DFT results

According to optB88-vdW, A15 AuNb3 has a Nb spin magnetic moment ms of 0.00 μB.
According to rev-vdW-DF2, CuBaSeF (P4/nmm) has a cell volume per atom of 20 Å3/atom.
According to vdW-DF3-opt2, TiCu3LiS4 (P-43m) has a theoretical minimum direct energy gap of 1.94 eV.
According to optB88-vdW, ZnErCsSe3 (Cmcm) has a formation energy of -1.5 eV/atom.
At the PBE level, FeB-type PtY (Pnma) shows an a of 7.065 angstrom, a lattice parameter b of 4.529 angstrom and a c lattice constant of 5.585 angstrom.
At the r2SCAN+D3 level, NiLaO2 (P4/mmm) shows a modulus of elasticity in shear (isotropic) of 76.0 GPa, an isotropic Young's modulus of 197 GPa, an effective isotropic Poisson ratio of 0.299, a C11 of 332 GPa, a C12 of 143 GPa and a C13 of 71.7 GPa.
At the PBE level, Al2Fe3Si4 (Cmcm) shows a cell volume per atom of 12 Å3/atom. In the lab, Al2Fe3Si4 (Cmcm) shows a volume of 12.81 Å³/atom (293 K, diffraction).
According to LDA, spinel Cr2CoO4 (Fd-3m) has a Co spin magnetic moment ms of 2.01 μB and a Cr spin magnetic moment ms of 2.08 μB.